PET-OMat-S (machine-learned potential) gives the rhombohedral Ta7Ir6(10-11) surface in R-3m, no. 166 (4.5 Å film) a surface energy of 2.67 J/m2. DFT-HSE06 predicts that the (110) surface of MnFe2Ni3 in Amm2 (3.7 Å film) has a net moment of 2.16 μB/atom. MS-B86bl predicts that a substitutional Si impurity at the C site (Si_C) in cubic Ti3AuC in Pm-3m, no. 221 (1 in 8) (remark: doubtful: it includes the strain energy of another functional's geometry) has a substitution energy of 4.85 eV. DFT-r2SCAN predicts that B2 HfRu in Pm-3m, no. 221 has a lattice constant a of 3.225 Å, a density of 13.84 g/cm³, a mean distance to the nearest neighbour of 2.793 Å and a shortest distance between two atoms of 2.793 Å. In experiments on HfRu (Pm-3m), a = 3.225 Å (diffraction). DFT-PBEsol gives CsRhSeS in R3m (remark: doubtful) a hole mass (harmonic mean over directions) of 0.912 m_e. DFT-PBEsol predicts that orthorhombic BaNi2Zn3 in Cmcm, no. 63 has a density of states within about 0.4 eV of the Fermi level of 0.583 states/eV per atom. DFT-r2SCAN gives a neutral Cu-on-Te antisite in a sheet of Cu2TeCl6 (36-atom cell) a net spin moment of the cell of 1 μB and a largest spin moment on one atom of 0.581 μB. MACE-MPA-0+D3(BJ) (machine-learned potential) gives monoclinic Zn2In4Se7S in Pm, no. 6 an energy of formation of -0.54 eV/atom. vdW-DF-cx gives a neutral In vacancy (6-fold site) in CdInGaO4 in Cm (28-atom cell, from the pure elements) (remark: doubtful: it includes the strain energy of another functional's geometry) a defect formation energy of 7.52 eV. PBEsol+DMFT predicts that tetragonal TaNbSn in I4mm, no. 107 has a largest lasting moment of a d shell in the paramagnet of 0.015 μB, a largest instantaneous moment of a d shell of 1.733 μB and a mass enhancement of the quasiparticles of 1.055. MACE-MPA-0 (machine-learned potential) gives a substitutional Fe impurity at the Pd site (Fe_Pd) (next to 4 Pd, 3 Zn and 4 Zr) in trigonal Zr2Pd4ZnAl in P-3m1, no. 164 (1 in 16) a substitution energy of 1.49 eV. WC predicts that the (11-20) surface of BaYPt2P2 in P-3m1 (6.2 Å film) has a density of states within about 0.2 eV of the Fermi level of 0.778 states/eV per atom. evGW0@r²SCAN predicts that orthorhombic KRbGeI4 in Cmcm, no. 63 has a calculated band gap of 1.32 eV. AK13 predicts that orthorhombic Cd2Zn3O5 in Imm2, no. 44 has a calculated widest gap near the Fermi level of 1.236 eV and a calculated gap between filled and empty levels of 1.236 eV. When Cd0.4Zn0.6O (alloy, wurtzite, P63mc) is measured, the optical gap is 2.95 eV (direct, electrodeposited polycrystalline film, optical transmission). r²SCAN+D4 predicts that a neutral vacancy on the Cl sublattice (V_Cl) (next to 3 Cd) in a sheet of MgCd2Cl6 (27-atom cell) (remark: doubtful) has an electron affinity of 4.75 eV. rev-vdW-DF2 predicts that triclinic Nb3VS12 in P1, no. 1 has an energy of mixing from NbS3 and VS3 in the P-1 structure of 1.657 meV/atom. HSEsol predicts that the trigonal Ca2CdO3(10-10) surface in P-3m1, no. 164 (11.7 Å film) has a calculated smallest direct gap of 1.847 eV. vdW-DF2 gives monoclinic Ba2Bi2O2Te3 in C2/m, no. 12 (remark: doubtful) a mean electron mass of 0.26 m_e. LAK gives MgCdZnO3 in P2/m (remark: doubtful: it includes the strain energy of another functional's geometry) an energy of formation of -1.89 eV/atom. DFT-r2SCAN gives hexagonal MoNi3 in P63/mmc, no. 194 a density of states within about 0.2 eV of the Fermi level of 0.966 states/eV per atom. DFT-HSE06 gives a neutral Au vacancy in K3AuSe2 in R-3c (24-atom cell) a mean outward shift of the defect site's first shell of neighbours of -0.238 Å and a largest shift of a host atom of 0.238 Å. DFT-r2SCAN predicts that a substitutional I impurity at the Te site (I_Te) in orthorhombic Sc4As3Te in Cmmm, no. 65 (1 in 4) has a density of states within about 0.4 eV of the Fermi level of 0.330 states/eV per atom. DFT (LDA) predicts that Co3Rh2NiAl6 in Immm (remark: doubtful: it includes the strain energy of another functional's geometry) has an energy of formation of -0.78 eV/atom. DFT-r2SCAN predicts that the (010) surface of LaY2RhPd2Sn3 in Amm2 (6.5 Å film) has a work function of 3.25 eV.